Simulation summary

DFT (r2SCAN) gives Th3Be2Si3F [P-62m, hexagonal] an atomic volume of 20.1 Å3/atom.

As measured, Na2CdSn (P63/mmc) has a volume of 27.25 Å³/atom (diffraction). rev-vdW-DF2 gives Na2CdSn [P63/mmc, hexagonal] an atomic volume of 27.5 Å3/atom.

DFT (r2SCAN) gives YNi4P2 [P42/mnm] an atomic volume of 12.7 Å3/atom.

DFT (r2SCAN) predicts that Rb3MoN3 [C2/m, monoclinic] has an atomic volume of 22.4 Å3/atom.